First-principles data

Within HSE06+BSE, Ca2CN2F2 (P-3m1, #164) is found to have a ground-state direct-exciton binding energy of 1.275 eV and a n_BSE(589 nm) of 1.706.
Within DFT-r2SCAN, SrAgRhH6 (F-43m, #216) is found to have an orientationally averaged effective hole mass (harmonic average) of 1.196 m₀.
BeZn3Te4 (P-43m, #215) was studied in DFT-r2SCAN, where its lowest q = 0 optical phonon frequency ν_opt (minus sign if imaginary) equals 59.98 cm-1, its ε∞ (isotropic average) equals 7.587, its n∞ (orientational average) equals 2.755 and its ne − no equals 0.000.
Within DFT-PBEsol, SrO2 (Cmcm) (+1% biaxial strain in the (001) plane) (remark: without LO-TO splitting) is found to have a highest-frequency Γ mode without LO–TO splitting of 889 cm-1. In experiments on unstrained SrO2 (I4/mmm), the highest zone-centre phonon is 865 cm⁻¹ (powder, Raman).